| Formula | Space group | Case | Functional | Remark | Result | experimental value |
|---|---|---|---|---|---|---|
| NaO₂Cl | C2/c | (010) surface plane, t_film = 12.9 Å | r2SCAN+rVV10 | - | theoretical minimum vertical band gap 2.847 eV | - |
| CdZn₂Se₃ | P31m | - | r2SCAN+D3(BJ)-ATM | - | theoretical minimum vertical band gap 1.514 eV | - |
| Y2NiZnO6 | R-3 | (11-20) surface, 8.1 Å film | HSE06 | - | theoretical minimum vertical band gap 2.023 eV | - |
| CsRbTlSb | Imm2 | (100) surface, 4.6 Å film | HSE06 | - | theoretical minimum vertical band gap 1.090 eV | - |
| BaCdS₂ | Pnma | - | HISS | - | theoretical minimum vertical band gap 3.164 eV | - |
| BaAuGa | P2₁3 | (001) surface plane, t_film = 6.9 Å | HSE06 | doubtful: the gap is so narrow that the bands may be crossed or inverted | theoretical minimum vertical band gap 0.225 eV | - |
| In₆Ga₂TeSe₇ | Cm | 2D form, 1L | PBEsol+D3(BJ) | - | theoretical minimum vertical band gap 1.533 eV | - |
| CaZnPH | P6₃mc | (112̄0) surface plane, t_film = 6.0 Å | HISS | - | theoretical minimum vertical band gap 2.418 eV | - |
| Bi₃InSe₆ | Cmc2₁ | - | HSE06 | - | theoretical minimum vertical band gap 1.416 eV | - |
| Pb2O3 | Pnma | (001) surface, 11.7 Å film | r2SCAN | doubtful: the cells may differ in a second way, such as a distortion that only some of them made, so their differences needn't come from the stated change | theoretical minimum vertical band gap 1.272 eV | - |
| Sc₂Se₃ (scandium(III) selenide) | R3̄m | - | sX-LDA | - | theoretical minimum vertical band gap 2.579 eV; hole effective mass (harmonic mean over directions) 0.698 m0 | Sc2Se3 (Fddd): band gap = 2.13 eV |
| InGaO₂ | R3̄m | (112̄0) surface plane, t_film = 4.5 Å | HISS | doubtful | theoretical minimum vertical band gap 0.218 eV | - |
| Cd₂ZnSeTe₂ | Cmc2₁ | (010) surface plane, t_film = 11.4 Å | sX-LDA | - | theoretical minimum vertical band gap 1.849 eV | - |
| Sr2PdO4 | Pbam | (010) surface, 14.6 Å film | HSE06 | - | theoretical minimum vertical band gap 2.345 eV | - |
| SnS (tin monosulfide) | I4/m | (100) surface plane, t_film = 5.5 Å | HSE06 | - | theoretical minimum vertical band gap 2.100 eV | bulk SnS (orthorhombic, Pnma): smallest direct gap = 1.3 eV |
| Li2TeS3 | P21/c | (010) surface, 17.0 Å film | TASK | - | theoretical minimum vertical band gap 1.250 eV | bulk Li2TeS3 (P21/c): band gap = 1.95 eV (powder, diffuse reflectance) |